First-principles data

| compound | space group | system | theory | remark | result | measured |
|---|---|---|---|---|---|---|
| ReSSe | - | sheet | PBEsol | - | density of states within about 0.2 eV of the Fermi level 0.552 states/eV per atom; mean in-plane Young's modulus of the sheet 125.3 N/m | - |
| A-La2O3 | - | +1.5% (0001) biaxial strain | PBEsol | - | energy relative to the unstrained cell 4.865 meV/atom; mean in-plane stress, positive in tension 3.302 GPa | - |
| Si8C3Ge5 | No. 8 | - | GFN1-xTB (tight binding) | - | density of states within about 0.4 eV of the Fermi level 0.188 states/eV per atom | - |
| antiperovskite La3AlC | - | biaxially strained by +3% in the (001) plane, cell otherwise fixed | PET-MAD-S 1.6 (machine-learned potential) | - | energy relative to the unstrained cell 23.29 meV/atom; mean in-plane stress, positive in tension 4.144 GPa | - |
| CdCl2 | Pnnm | - | PET-OMat-S (machine-learned potential) | - | volume 26.1 Å³/atom | CdCl2 (R-3m): volume 24.94 Å³/atom (diffraction) |
| Mg2Pb | Fm-3m | -0.75% biaxial strain in the (001) plane | PBEsol | - | lowest optical phonon at the zone centre (negative if imaginary) 179.8 cm⁻¹ | - |
| indium gallium aluminum oxide In2GaAlO6 | No. 146 | - | SevenNet-l3i5 (machine-learned potential) | - | lowest optical phonon at the zone centre (negative if imaginary) 136.6 cm⁻¹ | - |
| perovskite RbMnF3 | Pm-3m | - | PBE | - | largest spin moment on one atom 4.331 μB | - |
| In5PAs4 | No. 119 | - | PBE | - | volume 29.0 Å³/atom | - |
| tungsten telluride WTe2 | - | isolated sheet | PET-OMat-S (machine-learned potential) | without LO-TO splitting | top optical phonon 242 cm-1 | - |
| molybdenum ruthenium silicide MoRuSi | No. 216 | - | PBEsol | - | energy of formation -0.24 eV/atom | - |
| HfSi4C5 | I-4 | - | PBEsol | without LO-TO splitting | top optical phonon 803 cm-1 | - |
| WO3 | Cmcm | - | PBE | - | mean electron mass 0.37 m_e | WO3 (P21/c): electron mass 0.9 m_e (298 K, approximate value) |
| WSiC2 | P3m1 | - | PBEsol | - | volume 11.5 Å³/atom | - |
| SiSn | No. 156 | - | r2SCAN | - | density of states within about 0.2 eV of the Fermi level 0.122 states/eV per atom | - |
| Mo-W compound MoW3 | No. 225 | - | PBE | - | lowest optical phonon at the zone centre (negative if imaginary) 168.8 cm⁻¹ | - |
| WMo3S3Se5 | P3m1 | -1.2% biaxial strain in the (0001) plane | PBE+D3(BJ) | - | volume 18.4 Å³/atom | - |
| indium gallium nitride InGaN2 | No. 166 | - | PBE | - | energy of formation 0.24 eV/atom | - |
| tantalum niobium tungsten carbide TaNbWC3 | No. 156 | ε_[0001] = -2.25%, uniaxial | rSCAN | - | calculated band gap 0.00 eV | - |
| Sb2AlP2As | No. 119 | - | MACE-MPA-0 (machine-learned potential) | - | volume 27.1 Å³/atom | - |
| CuPt-ordered InGaSb2 | R3m | at 4 GPa | PBEsol | - | lattice constant a 4.355 Å; lattice constant c 21.44 Å; density 6.054 g/cm³; mean distance to the nearest neighbour 2.630 Å; shortest distance from Ga to its first shell of neighbours 2.586 Å; longest distance from Ga to its first shell of neighbours 2.634 Å | - |
| Mg2Si | Fm-3m | - | LDA | - | Poisson's ratio (Hill average) 0.193; longitudinal speed of sound in a polycrystal 7.689 km/s; transverse speed of sound in a polycrystal 4.744 km/s; elastic Debye temperature 566.4 K | Poisson's ratio 0.18, Debye temperature 450 K |
| Cu | Fm-3m | - | PET-OMat-S (machine-learned potential) | - | shear modulus (Hill average) 48.93 GPa; Young's modulus (Hill average) 132.0 GPa; elastic constant C11 177.9 GPa; elastic constant C12 128.9 GPa; elastic constant C44 77.46 GPa; highest zone-centre vibration of the computed cell 243.6 cm⁻¹ | shear modulus 47 GPa (298 K), Young's modulus 129.8 GPa (fcc), C11 170 GPa (fcc), C12 123 GPa (fcc, single crystal, 298 K), C44 75.7 GPa (fcc) |
| tetragonal SiS2 | I-42d | +1.6% biaxial strain in the (001) plane | PET-OMAD-S (machine-learned potential) | - | volume 22.1 Å³/atom | unstrained SiS2 (I-42d): volume 21.34 Å³/atom (diffraction) |